Calculated properties

Crystal, Symmetry, System, Theory, Remark, Result, measured
Al9Nb2Ti, Fmmm, -, PET-MAD-S 1.6 (machine-learned potential), -, bulk modulus 115 GPa, -
h-BN, -, (0001) plane strained biaxially by +2.4%, r²SCAN+rVV10, -, E(ε) − E(0) 33.17 meV/atom; mean biaxial stress (tension positive) 24.36 GPa, -
Ta4Nb4MnFe, Cmmm, -, HSE, -, heat of formation 0.17 eV per atom, -
Pd7Sb, Fm-3m, -, GGA-PBEsol, -, "Poisson's ratio (Hill) 0.392; vL (polycrystal) 4.601 km s⁻¹; speed of sound (shear waves, polycrystal) 1.937 km s⁻¹; Debye temperature (elastic) 263.5 K", -
SrCaAlGa, F-43m, -, LDA, -, density of states within about 0.2 eV of the Fermi energy 0.547 states/eV per atom; mean carrier speed at the Fermi energy 5.218 10⁵ m/s, -
D03 AlCu3, -, "+1.5% strain along the [111] axis, no transverse cell relaxation", BLYP, -, lowest Γ-point phonon frequency excluding acoustic modes (imaginary reported as negative) 122.8 cm⁻¹, -
GeS2Se2Sn5Te2, Cm, -, GGA-PBEsol, -, heat of formation -0.35 eV per atom, -
Pb3S2Se, Immm, -, optB88-vdW, -, heat of formation -0.74 eV per atom, -
Mo3Nb4Pt, Pmmm, (001) plane strained biaxially by +4.5%, HSE, -, calculated electronic band gap 0.00 eV, -
monoclinic O2Zr, -, -3.6% strain applied along the [010] axis, rigid-ion Morse (force field), -, volume per atom 11.8 Å3/atom, unstrained O2Zr (P21/c): volume 11.72 Å³/atom (diffraction)
MgMoN2, P63/mmc, +1.5% biaxial strain in the (10-10) plane, r²SCAN, without LO-TO splitting, highest-frequency Γ mode without LO–TO splitting 771 cm⁻¹, -
Rb2MnSnS4, I-42m, -, GGA-PBEsol, -, volume per atom 25.8 Å3/atom, -
NbRuSi, P4/nmm, in the unit cell of NbCoSi, r²SCAN, -, density of states within about 0.2 eV of the Fermi energy 0.657 states/eV per atom; Drude plasma energy ħω_p averaged over directions 4.718 eV; free-carrier plasma energy in the ab plane 5.409 eV; Drude plasma energy ħω_p along the c axis 2.875 eV; mean ρ0 × λ over crystal directions 9.884 10⁻¹⁶ Ω m²; in-plane ρ0 × λ (⊥ c) 7.921 10⁻¹⁶ Ω m², -
Zr2Rh2AsP, P-4m2, -, DD-RSH-CAM, -, calculated electronic band gap 1.58 eV, -
AlNaTe2, I-42d, -, MVS, -, calculated Eg (direct) 3.466 eV, -
MgSn3, I4/mmm, -, HSE, doubtful, density of states within about 0.2 eV of the Fermi energy 0.458 states/eV per atom; mean carrier speed at the Fermi energy 10.86 10⁵ m/s, -
Ag2MgO4Si, C2/m, -, HSE, -, calculated Eg (direct) 2.828 eV, -
MoPdNi2Ge2, P4mm, "-1.5% uniaxial strain along [001], other dimensions held", GGA-PBEsol, -, calculated electronic band gap 0.00 eV, -
Sr3V2O8, R-3m, -1.5% biaxial strain in the (10-10) plane, GGA-PBEsol, without LO-TO splitting, highest-frequency Γ mode without LO–TO splitting 906 cm⁻¹, -
Pd3PtSn4, Pm, -, HSE, -, heat of formation -0.68 eV per atom, -
Ca3GeO8Sr3, C2/m, (001) plane strained biaxially by +1.5%, r²SCAN, -, E(ε) − E(0) 4.823 meV/atom; mean biaxial stress (tension positive) 3.230 GPa, -
Cd2BeZnS2Se2, Pm, -, HLE16, -, CBM effective mass 0.25 m_e, -
LaRu2Si2N, I4/mmm, -, PET-OMat-S (machine-learned potential), -, volume per atom 16.2 Å3/atom, -
BiIn2P, R3m, -, N12, -, volume per atom 31.4 Å3/atom, -
AlNbO4, I-4m2, -, GGA-PBEsol, -, lowest Γ-point phonon frequency excluding acoustic modes (imaginary reported as negative) 171.1 cm⁻¹; average high-frequency dielectric constant 4.991; zero-frequency electronic refractive index (directional average) 2.234, -
Cd2HgMgSe4, I-42m, (001) plane strained biaxially by -2.4%, HSE, -, out-of-plane strain ε⊥ for the (001) orientation 3.220 %, -
DyNaS2, R-3m, (11-20) plane strained biaxially by -1%, GGA-PBEsol, -, volume per atom 21.7 Å3/atom, -
hexagonal GeMn3, P6_3/mmc, "-2.25% strain along the [0001] axis, no transverse cell relaxation", HSE, -, "density of states within about 0.2 eV of the Fermi energy 0.485 states/eV per atom; spin polarization near the Fermi level -55.35 %; max. atomic spin moment ms 4.230 μ_B; E(ε) − E(0) 2.976 meV/atom; uniaxial stress (+ tensile, − compressive) -2.534 GPa", "unstrained GeMn3 (D0_19, P63/mmc): ordered moment 2.4 μB (for Mn, 77 K, composition Mn3.4Ge)"
Al4Ga2YZn, P4/mmm, -, SCAN+rVV10, -, heat of formation -0.26 eV per atom, -
Ba2NaSr, P4mm, -, GGA-PBEsol, -, lowest Γ-point phonon frequency excluding acoustic modes (imaginary reported as negative) 46.67 cm⁻¹, -
Ti3Mo, Cmmm, -, r²SCAN, -, crystal density 6.048 g/cm³; ⟨dNN⟩ 2.741 angstrom; lattice constant a 6.582 angstrom; lattice parameter b 12.61 angstrom; lattice constant c 3.170 angstrom; average distance from the Ti site to its first coordination shell 2.934 angstrom, -
Y2CoRu3P4, C222, -, r²SCAN, -, crystal density 7.319 g/cm³; ⟨dNN⟩ 2.448 angstrom; lattice constant a 5.600 angstrom; lattice parameter b 9.609 angstrom; lattice constant c 5.598 angstrom; mean nearest-neighbour (NN) distance of cobalt for a coordination number of 4 2.291 angstrom, -